DFT results

V₆FeIr (Pm3̄) / HSE / density of electronic states g(E) within roughly 0.4 eV on either side of the Fermi level 0.452 states/eV per atom
CaRh6As4 (P-6m2) / HSE03 / density of electronic states g(E) within roughly 0.4 eV on either side of the Fermi level 0.374 states/eV per atom
La3Ni3Au3Sn5Sb (P1), close pair / HSE / density of electronic states g(E) within roughly 0.4 eV on either side of the Fermi level 0.326 states/eV per atom
ScTiRh (P4/nmm), Ir_Rh center, sublattice concentration 1/8 / BEEF-vdW / density of electronic states g(E) within roughly 0.4 eV on either side of the Fermi level 1.052 states/eV per atom
Au4Ag7Sb (C2/m) / GGA-PBEsol / density of electronic states g(E) within roughly 0.4 eV on either side of the Fermi level 0.262 states/eV per atom
1T-titanium disulfide, I_S center, sublattice concentration 1/18 / rVV10 / density of electronic states g(E) within roughly 0.4 eV on either side of the Fermi level 0.454 states/eV per atom
WNbCo₃Al₃ (P4mm) / WC / density of electronic states g(E) within roughly 0.4 eV on either side of the Fermi level 0.882 states/eV per atom
rock-salt scandium monoselenide (Fm3̄m), Pd_Sc center, sublattice concentration 1/16 / HSE / density of electronic states g(E) within roughly 0.4 eV on either side of the Fermi level 0.451 states/eV per atom
Pd9Ag2Sn (P4/mmm), Cd substituting for Sn, 1 in 4 / WC / density of electronic states g(E) within roughly 0.4 eV on either side of the Fermi level 0.889 states/eV per atom
Au5InGe (P4/mmm), neutral In vacancy, 28-atom cell / GGA-PBEsol / density of electronic states g(E) within roughly 0.4 eV on either side of the Fermi level 0.355 states/eV per atom
TiAl3-type Pd₃In (I4/mmm), As_In center, sublattice concentration 1/8 / HSE / density of electronic states g(E) within roughly 0.4 eV on either side of the Fermi level 0.272 states/eV per atom
Hf3S3Se2Te (P3m1), Br substituting for Te, 1 in 4 / TM / density of electronic states g(E) within roughly 0.4 eV on either side of the Fermi level 0.245 states/eV per atom
GeCu2O4 (Fddd), P substituting for Ge, 1 in 4 / HSE (remark: not the ground state) / density of electronic states g(E) within roughly 0.4 eV on either side of the Fermi level 0.157 states/eV per atom / electron spin polarization in an energy window around E_F -99.98 % / total magnetic moment per cell 7 Bohr magnetons / largest single-site spin moment (m_max) 0.690 Bohr magnetons
RbBi2 (Fd-3m) / GGA-PBEsol (remark: doubtful: the k-mesh, or the interpolation on it, may be too coarse) / density of electronic states g(E) within roughly 0.4 eV on either side of the Fermi level 0.349 states/eV per atom
Sr₅Ga₂Bi (I4/mcm), Sn_Ga center (site 2 of 2), dopant: Sn, 25% / r2SCAN+rVV10 / density of electronic states g(E) within roughly 0.4 eV on either side of the Fermi level 0.694 states/eV per atom
CeCu₂In (Fm3̄m) / HSE / density of electronic states g(E) within roughly 0.4 eV on either side of the Fermi level 0.299 states/eV per atom / electron spin polarization in an energy window around E_F -3.36 % / largest single-site spin moment (m_max) 0.961 Bohr magnetons; vs experiment: ordered moment = 0.4 μB (single crystal, for Ce, neutron scattering)
NiGa₅ (I4/mcm), Pt_Ni center, sublattice concentration 1/4 / vdW-DF3-opt2 (remark: doubtful) / density of electronic states g(E) within roughly 0.4 eV on either side of the Fermi level 0.263 states/eV per atom
auricupride (AuCu₃), Pb_Au center, sublattice concentration 1/8 / r2SCAN+rVV10 / density of electronic states g(E) within roughly 0.4 eV on either side of the Fermi level 0.279 states/eV per atom
BaZnIn₃ (I4mm) / r2SCAN+D3(BJ) / density of electronic states g(E) within roughly 0.4 eV on either side of the Fermi level 0.337 states/eV per atom
Ba2MgGa4Al3 (P-4m2), neutral Mg-on-Ba antisite, 30-atom cell / GGA-PBEsol / density of electronic states g(E) within roughly 0.4 eV on either side of the Fermi level 0.336 states/eV per atom
TiCu₂Ge (P4/mmm), neutral Cᵢ center, 32-atom supercell / HISS / density of electronic states g(E) within roughly 0.4 eV on either side of the Fermi level 0.310 states/eV per atom
MgHfNiZn (F4̄3m) / HSE / density of electronic states g(E) within roughly 0.4 eV on either side of the Fermi level 0.414 states/eV per atom
Ti4C2AsSe (P-6m2), neutral Ti interstitial, 32-atom cell / v2-sregTM / density of electronic states g(E) within roughly 0.4 eV on either side of the Fermi level 0.390 states/eV per atom
Nb2Ni2GeSi (P4mm), neutral Nb vacancy (next to 1 Ge, 4 Nb, 4 Ni and 4 Si), 24-atom cell / HSE / density of electronic states g(E) within roughly 0.4 eV on either side of the Fermi level 0.490 states/eV per atom
Y₂AuIn₈ (P4/mmm) / GGA-PBEsol / density of electronic states g(E) within roughly 0.4 eV on either side of the Fermi level 0.412 states/eV per atom
ZrTi₂SnSe₈ (C2/m) / HSE12s / density of electronic states g(E) within roughly 0.4 eV on either side of the Fermi level 0.110 states/eV per atom
Pd2AuSnSb (P3m1), Pb substituting for Sn, 1 in 6 / LDA / density of electronic states g(E) within roughly 0.4 eV on either side of the Fermi level 0.409 states/eV per atom
MgMnSn (P4/nmm), Zn_Mg center, sublattice concentration 1/8 / HSEsol / density of electronic states g(E) within roughly 0.4 eV on either side of the Fermi level 0.277 states/eV per atom / electron spin polarization in an energy window around E_F -17.75 % / total magnetic moment per cell 33.2 Bohr magnetons / largest single-site spin moment (m_max) 4.326 Bohr magnetons
HfNb2V3N6 (P3m1) / HSE12 / density of electronic states g(E) within roughly 0.4 eV on either side of the Fermi level 0.172 states/eV per atom
Sc₅Si₃ (P6₃/mcm), Cd_Sc center (15-fold site), sublattice concentration 1/20 / HSE03 / density of electronic states g(E) within roughly 0.4 eV on either side of the Fermi level 0.494 states/eV per atom
Hf₂TiNi₄Si₄ (Immm) / vdW-DF3-opt1 / density of electronic states g(E) within roughly 0.4 eV on either side of the Fermi level 0.428 states/eV per atom
BaSrCaRuO₆ (F4̄3m) / LDA (VWN) (remark: not the ground state) / density of electronic states g(E) within roughly 0.4 eV on either side of the Fermi level 0.503 states/eV per atom / electron spin polarization in an energy window around E_F 26.33 % / largest single-site spin moment (m_max) 0.749 Bohr magnetons